formula & space group & case & measured & method & volume per atom [Å3/atom] \\
\hline
Ga4CO4 & Cmc21 & - & - & r²SCAN & 14 \\
C$_{12}$H$_{12}$S$_4$ & P2$_1$/c & P = 2 GPa & C12H12S4 (P21/c) at ambient pressure: volume 10.66 Å³/atom (296 K, diffraction) & LDA & 9 \\
O8 Si1 Sn2 Zn2 & C2/m & - & - & GGA-PBEsol & 12 \\
Y2BiO2 & I4/mmm & +1.2% uniaxial strain along [100] & - & r²SCAN & 20 \\
Mo1 S4 Se2 Sn2 & C2/m & (001) plane strained biaxially by +1% & - & r2SCAN+rVV10 & 23 \\
TaSe2 & R3m & at 6 GPa & TaSe2 (P63/mmc) at ambient pressure: volume 21.67 Å³/atom (diffraction) & r2SCAN+D3(BJ)-ATM & 20 \\
Cu1 Mn3 P4 Sr2 & P-4m2 & - & - & GGA-PBEsol & 16 \\
Se6 Te1 Zn7 & R3m & - & - & r²SCAN & 24 \\
Ag1 Al1 Si1 Te4 & I-4 & +1.6% [001] uniaxial strain & - & GGA-PBEsol & 30 \\
Br6 Cr1 Cu2 & R3 & - & - & optPBE-vdW & 27 \\
cobalt phosphoselenide (CoPSe) & P2$_1$/c & P = 12 GPa & - & HSE & 14 \\
Au3 Ni4 & C2/m & AFM, alternating (010) planes & - & r²SCAN & 14 \\